Simulation summary

At the CHGNet 0.3.0 (machine-learned potential) level, CuPt-type GaInP2 (remark: without LO-TO splitting) shows a maximum zone-center phonon frequency (no LO-TO splitting) of 262 1/cm. Experiment gives GaInP2 (alloy, F-43m) a highest zone-centre phonon of 372 cm⁻¹ (infrared transmission).

At the DFT (PBE) level, TiSiO4 (space group Cmmm) (+0.8% (001) biaxial strain) (remark: without LO-TO splitting) shows a maximum zone-center phonon frequency (no LO-TO splitting) of 812 1/cm.